Computed values

Task: estimate the HSE result for a sheet of Sn3GeSSe7.
Answer: calculated direct band gap 1.228 eV

Q: What does GGA-PBEsol give for a sheet of CoCl2 (+3.6% biaxial strain in its plane)?
A: The magnetization M is 1.00 μB per atom.

Q: What does GGA-PBE give for GaAlPSb [Pmm2]?
A: The lowest ω_opt(Γ) (< 0 if imaginary) is 78.54 cm-1.

Task: estimate the GGA-PBE result for ordered Hf₀.₅Ti₀.₅Si [P2₁/m] (-2.4% axial strain in the [100] direction).
Answer: maximum first-shell Ti–neighbour separation r_max 2.814 Å and mean lateral strain ε_lat 0.582 %

Q: What does GGA-PBEsol give for magnesium gallium aluminum oxide (MgGaAlO₄) [Imma] (-2.4% axial strain in the [100] direction)?
A: The unit cell dimension a is 5.640 Å, the unit cell dimension b is 5.850 Å, the c is 8.374 Å, the volumetric mass density is 4.448 g/cm³, the mean NN distance is 1.935 Å and the shortest center-to-vertex distance in the Al coordination polyhedron is 1.919 Å.

Q: What does CHGNet 0.3.0 (machine-learned potential) give for tantalum vanadium molybdenum silicide (TaVMoSi₆) [P2] (P = 3 GPa)?
A: The average volume per atom is 13.5 Å³/atom.

Q: What does AM05 give for cubic ScN?
A: The B_0 is 208 GPa.
When it is measured, the bulk modulus is 221 GPa (powder, synchrotron XRD in a diamond anvil cell to 53.9 GPa).

Task: estimate the GGA-PBEsol result for a two-dimensional structure of iron tantalum selenide (FeTaSe₄).
Answer: work function Φ 4.79 eV

Q: What does GGA-PBE give for gallium aluminum nitride (GaAl₂N₃) [Immm] (ε_biax = -1% in the (001) plane)?
A: The maximum first-shell Ga–neighbour separation r_max is 2.105 Å and the out-of-plane strain normal to (001) is 0.351 %.

Task: estimate the rigid-ion Morse (force field) result for MgZn2O3 [Cm] (+0.75% biaxial strain in the (001) plane).
Answer: total energy per atom referenced to zero strain 0.641 meV atom⁻¹ and average in-plane stress (tensile positive) 1.164 GPa

Q: What does GGA-PBE give for iron vanadium oxide (FeVO₄) [Cmmm]?
A: The magnetization M is 0.26 μB per atom.

Task: estimate the GGA-PBEsol result for Hg5Se4Te [I-4m2] (-1% uniaxial strain along [001]).
Answer: lowest ω_opt(Γ) (< 0 if imaginary) 15.14 cm-1